Computed values

crystal; symmetry; case; expt.; method; result
ordered WS₁.₇₅Se₀.₂₅; No. 156; (0001) in-plane biaxial strain of +2.4%, no out-of-plane cell relaxation; -; GFN1-xTB (tight binding); "strain energy per atom 14.17 meV/atom; mean in-plane normal stress in the tension-positive convention 5.225 GPa"
iridium; -; -; volume = 14.15 Å³/atom (diffraction); PW91; volume per atom 14.5 Å3/atom
Pt4S7Te; R3m; -; -; MACE-MPA-0 (machine-learned potential); "G_Hill 20.99 GPa; Young's modulus (Voigt–Reuss–Hill average) 55.69 GPa; stiffness matrix element C11 80.41 GPa; stiffness matrix element C12 37.90 GPa; stiffness matrix element C13 37.90 GPa; stiffness matrix element C33 95.88 GPa"
carbon; -; 2D form, isotropic in-plane strain of -0.5%; -; LCBOP (force field); "strain energy per atom 1.687 meV/atom; mean in-plane 2D stress (positive = tensile) -2.096 N/m"